Hf1 N8 Zr7 (C2/m), Se_N defect (site 4 of 4), 1 out of 24 by SevenNet-l3i5 (machine-learned potential) -> substitution energy 3.2 eV
Mo2 Re1 Se6 (Cm), atomically thin sheet, 2 layers thick by r²SCAN+D3(BJ) -> work function 4.1 eV
Hf1 N8 Nb2 Ti5 (I4/mmm), Mo_Ti defect (site 1 of 2), 1 out of 10 by PET-OMat-S (machine-learned potential) -> substitution energy 2.9 eV
Co5 Cr1 Mo2 (Cmmm) by SCAN+rVV10 (remark: doubtful: it includes the strain energy of another functional's geometry) -> energy of mixing from Cr3Co5 and Mo3Co5 in the Cmmm structure -69.28 meV/atom
Li2 O12 Ru3 Sc2 Ti1 (P1) by SevenNet-l3i5 (machine-learned potential) -> formation energy -2.0 eV/atom
Cu1 S4 Sn2 (Fd-3m), S_Cu⁰ defect, 28-atom supercell, referenced to the pure elements by PBEsol -> formation energy 1.9 eV
Pb3SnS4 (Pmn21) by evGW0@r²SCAN -> calculated widest gap near the Fermi level 0.907 eV, calculated gap between filled and empty levels 0.907 eV
(001)-oriented Ge2 Hf2 Nb1 Ta1 surface (Immm), 7.3 Å thick by r²SCAN+SOC -> work function 3.2 eV
Cd1 Ge1 Li2 S4 (Pmn21) by HSE06 -> calculated smallest direct gap 3.465 eV; vs measured: band gap = 3.15 eV
Cl1 K2 O1 Rb1 (P4/mbm) by MACE-MPA-0+D3(BJ) (machine-learned potential) -> elastic constant C44 10.67 GPa, Poisson's ratio (Hill average) 0.281, longitudinal speed of sound in a polycrystal 4.020 km/s, transverse speed of sound in a polycrystal 2.217 km/s, elastic Debye temperature 242.9 K
As1 Ni5 Te2 (I4/mmm), atomically thin sheet, 3 layers thick by r²SCAN+D3(BJ) -> density of states within about 0.2 eV of the Fermi level 0.687 states/eV per atom
Ce1 Ru4 Sn6 (I-42m) by HSE06 -> volume 21 Å³/atom